Compound  Symmetry  System  experiment  Theory  Calculated VBM–CBM gap [eV]
Sr₃Lu₂O₅Te  P4/mmm, tetragonal  at the lattice parameters of Sr₃Sc₂O₅Te  -  r²SCANh  3.21
KYIn₂I₃Cl₃  P1, triclinic  -  -  r²SCAN  3.26
ordered In₁.₅Al₁.₅NSb₂  P3m1, trigonal  -  -  HSE06  0.00
In₃Ga₂AlSb₆  P3m1, trigonal  -  -  HSE06  0.27
CdYAl  P6₃/mmc, hexagonal  -  -  PBEsol  0.00
VSn₂I₆  C2/m, monoclinic  -  -  HSE06  2.32
Ca3SSe2  P-3m1  at 2 GPa  -  PBEsol  1.79
molybdenum diselenide  Pnnm, orthorhombic  -  MoSe2 (2H, P63/mmc): band gap 1.1 eV (indirect, bulk)  MS0  0.00
HfZr3CN3  Pmm2  -  -  HSE06  0.00
CaMg3SnN4  Cm  -  -  DD-r²SCANH  2.47
zirconium trisulfide  P2₁/m, monoclinic  +2% axial strain along [100] at fixed cross-section  unstrained ZrS3 (P21/m): band gap 1.91 eV  r²SCAN  1.45
CaZn₂Al  R-3m, rhombohedral  at the lattice parameters of CaCu₂Al  -  rev-vdW-DF2  0.00